Calculated properties

With DFT-PBE, we obtain for LaPt2Si2 (No. 129) (+2.4% shear strain between [001] and [110]) a mean nearest-neighbor separation of 2.626 Å, a shortest Pt nearest-neighbour distance of 2.464 Å and a largest Pt–ligand distance in the first coordination shell of 2.527 Å.
With DFT-PBE, we obtain for HfMn6Sn6 (No. 191) a density of states within about 0.4 eV of the Fermi energy of 0.523 states/eV per atom, a spin polarisation of the electronic states near the Fermi level of -3.23 % and a highest spin magnetic moment among all atomic sites of 2.277 μ_B. Measurements on it find an ordered moment of 2.18 μB (powder, for Mn, 2 K, neutron diffraction).
With DFT-PBEsol, we obtain for NaAuO2 (C2/m) a V/N of 13.4 Å³/atom.
With rSCAN, we obtain for cubic HfO2 (No. 225) a directionally averaged hole effective mass (harmonic mean) of 0.708 m_0.
Calculations on MnNbO4 (Cmmm) with LDA (VWN) (remark: not the ground state) yield a net spin moment of 0.66 μB per atom.
Calculations on ErHF (No. 216) (at 12 GPa) with DFT-PBE yield a computed E_gap of 0.00 eV.
With rev-vdW-DF2, we obtain for CuTe (No. 194) a density of states within about 0.2 eV of the Fermi energy of 0.489 states/eV per atom, an average band velocity magnitude at E_F of 7.560 10⁵ m/s, a Hill-averaged shear modulus G_H of 18.91 GPa, a VRH-averaged elastic modulus E of 52.55 GPa, a polycrystalline Poisson's ratio ν (Hill average) of 0.389 and a polycrystalline longitudinal sound velocity of 3.677 km/s.
With PET-OMat-S (machine-learned potential), we obtain for Co3Ni2Si10 (C2/m) a Hill-averaged shear modulus G_H of 52.76 GPa and a VRH-averaged elastic modulus E of 141.9 GPa.
With DFT-r2SCAN, we obtain for LuSiGeNbO8 (No. 119) (on the lattice of LaSiGeNbO8) a computed smallest direct gap of 3.088 eV.
Calculations on SnTiN2Cl2 (Pmm2) with DFT (LDA) (remark: doubtful) yield a directionally averaged hole effective mass (harmonic mean) of 0.568 m_0.
Calculations on Y2Se3 (Pnma) (+2% biaxial strain in the (001) plane) with rev-vdW-DF2 yield a directionally averaged hole effective mass (harmonic mean) of 0.500 m_0, an energy relative to the unstrained structure of 7.031 meV/atom and a mean biaxial stress (tension positive) of 2.292 GPa.
Calculations on Sn4SSe7 (C2) with SevenNet-l3i5 (machine-learned potential) yield a V/N of 34.0 Å³/atom.
Calculations on ordered InSe0.5S0.5 (No. 187) (+1.5% biaxial strain in the (0001) plane, other dimensions held) with PET-OMat-S+D3(BJ) (machine-learned potential) yield an energy relative to the unstrained structure of 3.443 meV/atom and a mean biaxial stress (tension positive) of 1.223 GPa.
With DFT-PBEsol, we obtain for Sc2AlN3 (Immm) (+1% biaxial strain in the (001) plane, other dimensions held) a directionally averaged hole effective mass (harmonic mean) of 0.403 m_0, an energy relative to the unstrained structure of 3.475 meV/atom and a mean biaxial stress (tension positive) of 5.302 GPa.
With GLLB-SC, we obtain for HfGeTiSiO8 (No. 119) a computed E_gap of 3.03 eV.
Calculations on PtAu (No. 166) (+0.8% biaxial strain in the (0001) plane) with DFT-r2SCAN yield a density of states within about 0.2 eV of the Fermi energy of 0.550 states/eV per atom and an average band velocity magnitude at E_F of 6.668 10⁵ m/s.